Simulation summary

According to DFT-r2SCAN, the Fe-Co-Pt compound FeCo4Pt in Amm2, #38 (remark: doubtful: it includes the strain energy of another functional's geometry) has an energy of formation of -0.1 eV per atom. At the PET-OMAD-S (machine-learned potential) level, Cs2Pb2AsP in R3m, #160 (2:2 superlattice) shows an energy of formation of -0.3 eV per atom. According to optPBE-vdW, Au2ZnGeTe4 in I-4, #82 has an energy of formation of -0.1 eV per atom. At the SOGGA level, AgInTe2 in Pmn21 (remark: doubtful: it includes the strain energy of another functional's geometry) shows an energy of formation of -0.1 eV per atom. Experimentally, AgInTe2 (I-42d) has a formation enthalpy of -115 kJ/mol (at 298 K, by electromotive force measurements). At the BLYP level, Ba2PtCuBiSb in P3m1, #156 (2:2 superlattice) (remark: doubtful: it includes the strain energy of another functional's geometry) shows an energy of formation of -0.8 eV per atom. According to DFT-r2SCAN, VGeO2 in R-3m, #166 has an energy of formation of -1.8 eV per atom. According to DFT-r2SCAN, the Ta-W compound Ta2W in P4/mmm, #123 has an energy of formation of -0.1 eV per atom. At the MACE-MPA-0 (machine-learned potential) level, Ti2Pt3 in Cmcm shows an energy of formation of -0.9 eV per atom. At the rev-vdW-DF2 level, Pb4Cd2Se3S3 in Pmmm, #47 (1:1 superlattice) (remark: doubtful: it includes the strain energy of another functional's geometry) shows an energy of formation of -0.6 eV per atom. At the TPSS level, the Hf-Zr-Ag-Sn compound HfZrAg2Sn4 in P4mm, #99 (remark: doubtful: it includes the strain energy of another functional's geometry) shows an energy of formation of -0.3 eV per atom. At the DFT-r2SCAN level, ordered ZrIn0.5Ga0.5 in Cmmm, #65 shows an energy of formation of -0.5 eV per atom. According to MACE-MPA-0 (machine-learned potential), alpha-silver gallium oxide in R-3m, #166 has an energy of formation of -1.4 eV per atom. At the DFT-HSE06 level, AgCuAlGaSe2Te2 in C2, #5 (1:1 superlattice) shows an energy of formation of -0.6 eV per atom. According to DFT-PBEsol, cesium potassium silver fluoride (CsKAgF5) in Pmmm, #47 (1:1 superlattice) has an energy of formation of -2.0 eV per atom. At the DFT-HSE06 level, Rb2K2AgAuP2 in Pm, #6 (2:2 superlattice) shows an energy of formation of -0.4 eV per atom. At the SCAN+rVV10 level, MgCu2SnSe2S2 in P222, #16 (2:2 superlattice) (remark: doubtful: it includes the strain energy of another functional's geometry) shows an energy of formation of -0.6 eV per atom. According to DFT-PBEsol, AgRhCo in Pmm2 has an energy of formation of 0.2 eV per atom. At the MACE-MPA-0 (machine-learned potential) level, the Ta-Mo compound TaMo3 in P4/mmm, #123 shows an energy of formation of -0.1 eV per atom. At the PET-OMat-S (machine-learned potential) level, ordered PbSi2.5Ge2.5 in Pm, #6 (1:1 superlattice) shows an energy of formation of 0.2 eV per atom. At the DFT-PBEsol level, MgZnC in P4/mmm (4 + 4 superlattice) shows an energy of formation of 0.5 eV per atom. According to BEEF-vdW, indium gold bismuth antimonide (In2Au4BiSb) in Amm2, #38 (2:2 superlattice) has an energy of formation of -0.1 eV per atom. According to DFT-HSE06, MgMnW2O8 in P2 (1 + 1 superlattice) (remark: not the ground state) has an energy of formation of -2.3 eV per atom. At the DFT-PBEsol level, scandium iridium boride (ScIr3B2) in P6/mmm, #191 shows an energy of formation of -0.6 eV per atom. According to PET-OMat-S (machine-learned potential), the V-Pt-Rh compound V10PtRh in Pmmm, #47 (1:1 superlattice) has an energy of formation of -0.3 eV per atom.